Calculated properties

orthorhombic ordered Ga0.25Al0.75P0.5As0.5 (Pmm2) by PW91 -> calculated smallest direct gap 1.487 eV
SC16 GaAs (Pa-3) by PBEsol+D3(BJ) -> Vickers hardness (empirical estimate) 6.834 GPa, longitudinal speed of sound in a polycrystal 4.797 km/s, transverse speed of sound in a polycrystal 2.783 km/s, elastic Debye temperature 335.7 K [lab value: GaAs (F-43m): Vickers hardness 6.8 GPa (load 0.5 N, 295 K), longitudinal speed of sound 5.2 km/s (293 K), transverse speed of sound 3.35 km/s (300 K), Debye temperature 345 K (calorimetric, low-temperature T^3 limit of the heat capacity)]
SnPt2Se6, sheet by HSE -> calculated smallest direct gap 2.027 eV
tetragonal LuYAl2O6 (P4/mmm) by r²SCAN (remark: doubtful: it includes the strain energy of another functional's geometry) -> formation energy -3.53 eV per atom
MgZnBr4 (P2/m) by MACE-MPA-0+D3(BJ) (machine-learned potential) -> lowest optical phonon at the zone centre (negative if imaginary) 65.39 cm⁻¹
monoclinic W2MoS5Se (Cm) by GGA-PBE (remark: doubtful) -> mean electron effective mass 0.57 electron masses
BaCa2F6 (P-3m1) by PET-MAD-S 1.6 (machine-learned potential) -> volume 15.6 Å³ per atom
orthorhombic ordered Sn0.5Ge0.5S1.5Se0.5 (Ima2), (001) in-plane biaxial strain of -1.5% by GGA-PBEsol -> energy relative to the unstrained cell 3.132 meV/atom, mean in-plane stress, positive in tension -1.495 GPa
monoclinic Ta3VO10 (Pm), under uniaxial strain of -3% in the [010] direction by GGA-PBE -> volume 13.6 Å³ per atom
SnSiO4 (P-6m2) by GW (G0W0 from PBE) -> calculated smallest direct gap 5.632 eV
cubic Pd2Si (palladium silicide) (Fm-3m), (001) in-plane biaxial strain of +1.5% by BLYP -> volume 16.8 Å³ per atom [lab value: unstrained Pd2Si (P-62m): volume 13.94 Å³/atom (diffraction)]
ordered ZrS1.25Se0.75, 2D sheet, both in-plane lattice constants changed by +0.8% by r²SCAN -> ionization potential 6.31 eV
BaI2 (P-62m) by GGA-PBEsol -> volume 40.0 Å³ per atom [lab value: BaI2 (Pnma): volume 42.18 Å³/atom (diffraction)]
orthorhombic MgCd2SSe2 (Imm2), under biaxial strain of -3.6% in the (001) plane, other dimensions fixed by GGA-PBE (remark: without LO-TO splitting) -> highest zone-center phonon frequency 365 cm⁻¹
rhombohedral IrNiSi4 (R-3m) by GGA-PBEsol -> density 7.098 g/cm³, mean distance to the nearest neighbour 2.363 Å, lattice constant a 3.916 Å, lattice constant c 19.20 Å, mean distance from the Ir site to its 8 nearest neighbours 2.430 Å
tetragonal LaNbO4 (lanthanum niobate) (P-4m2) by GGA-PBEsol -> density 6.642 g/cm³, mean distance to the nearest neighbour 2.148 Å, lattice constant a 3.600 Å, lattice constant c 5.705 Å, mean distance from the La site to its 4 nearest neighbours 2.278 Å [lab value: LaNbO4 (monoclinic, C2/c): density 5.906 g/cm³ (powder, X-ray density, XRD unit cell)]
Sr2CuTeO6 (I4/m), +0.8% biaxial strain in the (001) plane by GGA-PBEsol -> calculated band gap 0.23 eV
hexagonal ScP (scandium phosphide) (P6_3/mmc), cell parameters taken from TiP by rSCAN -> density of states within about 0.2 eV of the Fermi level 0.134 states/eV per atom
cinnabar mercury telluride, under biaxial strain of +1% in the (0001) plane, other dimensions fixed by r²SCAN (remark: without LO-TO splitting) -> highest zone-center phonon frequency 178 cm⁻¹ [lab value: HgTe (zinc blende, F-43m): highest zone-centre phonon 116 cm⁻¹ (film, 1.5 K, resonant Raman scattering)]
tetragonal SiWO5 (I4mm) by GGA-PBEsol -> calculated band gap 1.61 eV
trigonal Mg3SeTe2 (P3m1) by MACE-MPA-0 (machine-learned potential) -> volume 31.8 Å³ per atom
NiSe (P4/nmm), on the lattice of CuSe by r²SCAN -> calculated band gap 0.00 eV
TlGaTe2 (thallium gallium telluride), 2D sheet by GGA-PBE (remark: doubtful) -> electron affinity 3.99 eV
tetragonal Rb5Mn2FeO6 (I-42d) by PBE+U -> volume 21.2 Å³ per atom
tetragonal PbFeCO2 (P4/mmm) by vdW-DF-C09 -> net magnetic moment 0.32 μB per atom
cubic barium zirconate (Pm-3m), under biaxial strain of -2.25% in the (001) plane, other dimensions fixed by GGA-PBE -> mean distance to the nearest neighbour 2.251 Å, shortest distance from Zr to its first shell of neighbours 2.070 Å, longest distance from Zr to its first shell of neighbours 2.118 Å
tetragonal BaSe3 (barium triselenide) (P-42_1m), (001) in-plane biaxial strain of +2.25% by GGA-PBEsol -> volume 27.7 Å³ per atom [lab value: unstrained BaSe3 (P-421m): volume 28.15 Å³/atom (diffraction)]
Sb2Se3, sheet by HSE06@PBE -> ionization potential 5.48 eV
CrCl3, sheet by GGA-PBEsol -> mean distance to the nearest neighbour 2.324 Å, height between the outermost atoms 2.640 Å, lattice constant a 5.933 Å, mean distance from the Cl site to its 2 nearest neighbours 2.324 Å
trigonal Al3PAs2 (P3m1) by r²SCAN (remark: doubtful: it includes the strain energy of another functional's geometry) -> formation energy -0.67 eV per atom
RuNiAl2 (I4/mmm) by PW91 -> volume 12.9 Å³ per atom
Sr2TiNbO6 (Fm-3m), +1.5% uniaxial strain along [110] by PET-MAD-S 1.6 (machine-learned potential) -> volume 12.7 Å³ per atom